Computed values

KNa₇Be₄I₁₆ [Pm] / HSE06 / calculated band-gap energy (incl. SOC): 4.11 eV
BaSr₂GaS₄Cl [I4/mcm] / r²SCAN+rVV10 / enthalpy of formation: -2.2 eV atom⁻¹
InN / r2SCAN / magnetic moment: 0.0 μ_B/atom
YOBr [P4/nmm] / vdW-DF3-opt2 / mean atomic volume: 20 Å^3/atom
GeTe [Cmc21] / r²SCAN+rVV10 with independent particles and HSE06's gap, at long wavelengths / independent-particle birefringence Δn in the long-wavelength limit: 1.999 / long-wavelength refractive index (IPA): 6.57 [experiment: GeTe (R3m): refractive index 6 (polycrystal, 298 K, zero-frequency limit, electronic part only)]
CuCrSe₂ [R3m] / r2SCAN / largest atom-resolved magnetic moment: 2.95 Bohr magnetons / magnetization: 0.00 T / lowest energy among non-FM spin configurations, referenced to FM: -3 meV per magnetic atom
CsBeAs [P6₃/mmc] / HSE06 / calculated smallest direct gap: 1.38 eV
BaNiSn₃ [I4mm] / r2SCAN / phonon-limited resistivity at room temperature along the most conductive direction (r2SCAN): 18.50 μΩ cm / r2SCAN electrical resistivity anisotropy ratio (max/min): 1.44 / electrical resistivity due to phonon scattering at 77 K, calculated with Ziman's formula and the r2SCAN functional: 4.00 μΩ cm / temperature coefficient of the phonon-limited resistivity at room temperature in r2SCAN: 0.348 % per K / electron transport lifetime τtr at room temperature (Drude model, r2SCAN): 13.5 fs / r2SCAN plasma frequency: 4.19 eV
Ba(BF₄)₂ [C2/m] / r2SCAN / enthalpy of formation: -3.5 eV atom⁻¹
Ga₂S₃ [C222₁], spin polarization neglected / r²SCAN+rVV10 / mean atomic volume: 21 Å^3/atom [experiment: Ga2S3 (Cc): volume 21.34 Å³/atom (294 K, diffraction)]
Bi₆UO₁₂ [R-3] / HSE06 / calculated smallest direct gap: 3.33 eV
OsO₂F [P4/mmm] / r²SCAN+rVV10 / enthalpy of formation: -1.2 eV atom⁻¹